Simulation summary

crystal  symmetry  system  lab value  method  remark  result
wurtzite InAs(10-10) surface  P63mc  thickness t = 15.1 Å  InAs (F-43m): surface energy 0.43 J/m² (single crystal, (110) face, indentation)  PBE  -  surface energy σ 0.4 J m⁻²
ordered W0.5Mo0.5Te2  P-6m2  substitutional Sb impurity at the Te site (next to 3 Mo), 1-in-16 replacement  -  rev-vdW-DF2  -  length of lattice vector a 3.546 Å; cell length c 13.79 Å; average of the 3 shortest interatomic distances from the doping site 2.747 Å; ΔV/V (per-atom volumes) -1.469 %
Ge2PBr  Pmn21  ultrathin sheet, 2L  -  LDA  -  ionization energy 5.5 eV
ordered Ga0.8Al0.2As0.6Sb0.4  Cm  -  -  PET-OMAD-S+D3(BJ) (machine-learned potential)  -  V/N 24 Å³/atom
bct In  -  -  volume 25.49 Å³/atom (diffraction)  LDA  -  V/N 25 Å³/atom
Pd  Fm-3m  -  -  PBEsol  doubtful  DOS within ~0.4 eV of E_F 1.582 states/eV per atom
FeCoPtPdNi8  Pm  -  -  PET-OMat-S (machine-learned potential)  -  formation energy per atom 0.0 eV/atom
ordered Sb2Se1.5Te1.5  Cm  -  Sb2Se1.5Te1.5 (alloy): optical gap 0.09 eV (optical properties)  PBE+D3(BJ)  doubtful: the gap is so narrow that the bands may be crossed or inverted  computed bandgap 0.1 eV
NiPb3P4  I-42m  -  -  PBE  -  DOS within ~0.2 eV of E_F 0.287 states/eV per atom; Hill shear modulus 20.21 GPa; VRH Young's modulus 53.73 GPa; elastic constant C11 70.16 GPa; elastic constant C12 43.09 GPa; elastic constant C13 43.67 GPa
NiAs-type SnCu  P63/mmc  -  -  PET-OMAD-S (machine-learned potential)  -  formation energy per atom -0.1 eV/atom
CdZnSe2  R3m  (11-20) surface, 4.2 Å film  -  PBE  -  ionization energy 5.8 eV
Pt2GeSi  Pmn21  -  -  PBEsol  -  length of lattice vector a 3.627 Å; b-axis lattice constant 5.710 Å; cell length c 5.999 Å; mass density 13.12 g/cm^3; ⟨d_NN⟩ 2.459 Å; closest atom–atom distance 2.420 Å
ordered W0.5Mo0.5O3  Pmc21  ultrathin sheet, 2L  -  RPBE  doubtful  ionization energy 8.6 eV
α-NaN3(100) surface  -  thickness t = 8.9 Å  -  optB86b-vdW  -  computed bandgap 4.0 eV
ZrSiS(100) surface  P4/nmm  thickness t = 8.8 Å  bulk ZrSiS (tetragonal layered, P4/nmm): band gap 0 eV (metallic, no gap)  LDA  -  computed bandgap 0.0 eV
Ca2Mg4AsBi3  P3m1  neutral vacancy on the Mg sublattice (site 1 of 4), relative to the pure elements, supercell of 30 atoms  -  r2SCAN  -  formation energy 2.2 eV
LiNO2  Imm2  -  -  PBEsol  -  mean electronic dielectric constant ε_∞ 2.820; directionally averaged long-wavelength refractive index 1.679
LiNbO3-type ZnGeO3  R3c  (11-20) surface, 5.1 Å film  -  PBE+D3  -  computed E_g (direct) 1.377 eV
rutile RhO2  -  substitutional In impurity at the Rh site, 1-in-8 replacement  -  PET-MAD-S 1.6 (machine-learned potential)  -  substitutional energy -0.6 eV
TaFeSb  I-4m2  neutral Sb vacancy, under -0.5% of biaxial strain in the (001) plane (on the ordered crystal's own axes), 24-atom cell, from the pure elements  -  WC  -  formation energy 5.9 eV
wurtzite AlN  -  substitutional Ga impurity at the Al site, 1-in-18 replacement  undoped AlN (P63mc): band gap 6.0 eV (direct)  PBEsol  -  computed largest spacing between adjacent energy levels near the Fermi level 3.956 eV; computed energy separation between the highest filled and lowest empty states 3.956 eV
tetragonal SrTiO3(100) surface  -  thickness t = 8.2 Å  -  MACE-MPA-0 (machine-learned potential)  doubtful: the cells may differ in a second way, such as a distortion that only some of them made, so their differences needn't come from the stated change  surface energy σ 1.0 J m⁻²
Mo3Al8  C2/m  neutral Mo vacancy (12-fold site), 33-atom cell, Al-rich  -  MACE-MPA-0 (machine-learned potential)  -  formation energy 0.5 eV
ordered In0.5Ga0.5As0.5Sb0.5(010) surface  Pmm2  thickness t = 11.0 Å  -  LDA  doubtful: it includes the strain energy of another functional's geometry  surface energy σ 0.6 J m⁻²
HfSiC2  R3m  substitutional Bi impurity at the Hf site, +2.25% biaxial strain in the (0001) plane (indexed on the ordered cell), 1 in 7  -  r2SCAN  -  computed largest spacing between adjacent energy levels near the Fermi level 1.407 eV; computed energy separation between the highest filled and lowest empty states 0.000 eV
PbHgTe2  P3m1  ultrathin sheet, 2L  -  PET-MAD-S 1.6+D3(BJ) (machine-learned potential)  -  cleavage energy 0.2 J m⁻²
BaCr2As2(101) surface  I4/mmm  thickness t = 7.6 Å  -  PBEsol  not the ground state  magnetic moment per atom 1.1 μB per atom
BiSbSTe2  R3m  substitutional N impurity at the S site, 1-in-7 replacement  -  PBE+D3(BJ)  -  computed largest spacing between adjacent energy levels near the Fermi level 0.228 eV; computed energy separation between the highest filled and lowest empty states 0.000 eV
R8 Ge  -  neutral Ge vacancy (site 1 of 2), +1% biaxial (0001) strain, 32-atom supercell, elemental reference states  -  PET-MAD-S 1.6 (machine-learned potential)  -  formation energy 1.3 eV
Ba3B6SnGeO16  P1  -  -  PBE  doubtful  harmonic average of the effective mass of holes over crystal directions 6.681 m_e
TiTaSi2  R-3m  -  -  rev-vdW-DF2  -  computed bandgap 0.0 eV
AuCuSnBi  P3m1  -  -  PET-OMat-S (machine-learned potential)  -  elastic constant C44 18.32 GPa; Poisson's ratio (Hill) 0.396; polycrystalline P-wave velocity 2.911 km/s; isotropic aggregate V_S 1.207 km/s; Debye characteristic temperature from elastic data 143.1 K